Calculated properties

formula; symmetry; system; method; remark; result; experiment
SiOS3; R-3, #148; -; r²SCAN+rVV10; -; net magnetic moment 0.00 μB per atom; -
TaS2Cl2; Fddd, #70; -; r2SCAN; -; net magnetic moment 0.00 μB per atom; -
KCa2Ta3O10; P-1; -; r2SCAN; -; formation energy -3.18 eV per atom; -
Al31Bi2Sb15As16; C2, #5; -; HSEsol; -; "calculated band gap with spin-orbit coupling 0.53 eV; density 4.31 g/cm³; energy above competing phases 59 meV/atom"; -
Ta4Nb4InSe3; P4mm, #99; -; optB88-vdW; -; net magnetic moment 0.00 μB per atom; -
IrPt3Si2; Pmn21, #31; -; r2SCAN; -; bulk modulus 245 GPa; -
Hf3Mo9N16; P2/m, #10; -; r2SCAN; the magnetic order is undecided; net magnetic moment 0.04 μB per atom; -
Re7CN2; P-6m2, #187; -; r2SCAN; -; net magnetic moment 0.00 μB per atom; -
Ba2ScInTeSe4; Cmc21, #36; -; r²SCAN+rVV10; -; "density 5.43 g/cm³; energy above competing phases 43 meV/atom; cohesive energy 4.49 eV/atom"; -
Mg2Zn16P6Se9; C222, #21; -; r²SCAN+rVV10; -; net magnetic moment 0.00 μB per atom; -
Pr2IrCu; P21/m, #11; -; PBEsol; -; "density 9.57 g/cm³; energy above competing phases 41 meV/atom; states at Fermi level 0.62 per eV per atom"; -
Bi4AuMo2ReO16; P1, #1; -; r2SCAN; -; "shear modulus 22 GPa; Young's modulus 54 GPa"; -
ScHf2Pb2N2; P2/m, #10; -; r2SCAN; -; calculated band gap 0.00 eV; -
CaMgGe; Pnma; -; r2SCAN; -; formation energy -0.66 eV per atom; -
MgNi2O4; Imma, #74; species: CO2 H2O; r²SCAN+U; -; "energy given off on taking up CO2 1.12 eV per molecule; mass that the first step takes up as CO2 21.4 %; energy given off on taking up H2O 0.81 eV per molecule; mass that the first step takes up as H2O 8.8 %"; -
beta-In2S3; -; -; r2SCAN; -; formation energy -0.77 eV per atom; formation enthalpy -85 kcal/mol, or -0.737 eV/atom (298 K)
Ca2Sn3GeP4; C2/m, #12; -; r2SCAN; -; bulk modulus 49 GPa; -
Sr4WO7; P21; (11-1) surface; r2SCAN; -; surface energy 0.85 J/m²; -
Rb3ScBr6; P21/c, #14; -; derived from HSE06, and from the study of self-trapping (r²SCAN+rVV10, with the carrier's self-interaction removed), with any spin-orbit correction; -; calculated band gap, with any spin-orbit shift, less the depth of the self-trapped hole's level 2.35 eV; -
YCdScTe4; Imma, #74; (001) slab; r²SCAN+rVV10; may be polar; surface energy 0.58 J/m²; -
CaB6; Pm-3m; no spin; r2SCAN; -; volume 10.1 Å³ per atom; CaB6 (Pm-3m): volume 10.21 Å³/atom (diffraction)
LuScSeS; P63mc, #186; spin-restricted; r2SCAN; -; calculated band gap 0.00 eV; -
(As4S5)(S8)3; P1, #1; -; HSE06; -; calculated least direct gap 3.13 eV; -
Mg2Al4C4H; P3m1, #156; spin-restricted; r2SCAN; -; "density 2.85 g/cm³; cohesive energy 4.65 eV/atom"; -
Zr3TiIn4Si6Te2; Pm; -; r²SCAN+rVV10; -; "elongation of the equilibrium shape 1.1; flatness of the equilibrium shape 3.86; share of the equilibrium shape on its main form of face 68 %; mean surface energy of the equilibrium shape 0.57 J/m²; formation energy of a 5 nm particle -0.418 eV per atom; sphericity of the equilibrium shape 0.66"; -
antiperovskite Mg3SbN; -; -; r²SCANh; -; volume 16.3 Å³ per atom; -
Zr3O3N2; Cmcm, #63; (110) slab; r2SCAN; -; ionization potential 5.55 eV; -
CsTi3Bi3; C2/m, #12; -; r²SCAN+rVV10; -; volume 27.9 Å³ per atom; -
K2ZnZrSe3S; Cm, #8; -; r²SCAN+rVV10; -; "shear modulus 23 GPa; Young's modulus 59 GPa"; -
Zr4Ti5N10; P-1, #2; -; r2SCAN; -; "density 5.89 g/cm³; energy above competing phases 33 meV/atom; cohesive energy 6.81 eV/atom; states at Fermi level 0.27 per eV per atom"; -
Bi2In2Se5; P-3m1, #164; (0001) slab; r²SCAN+rVV10; -; surface energy 0.15 J/m²; -
Ba2HfZrPd4; P4/mmm; -; r2SCAN; -; "density 8.73 g/cm³; energy above competing phases 99 meV/atom; cohesive energy 4.62 eV/atom; states at Fermi level 0.79 per eV per atom"; -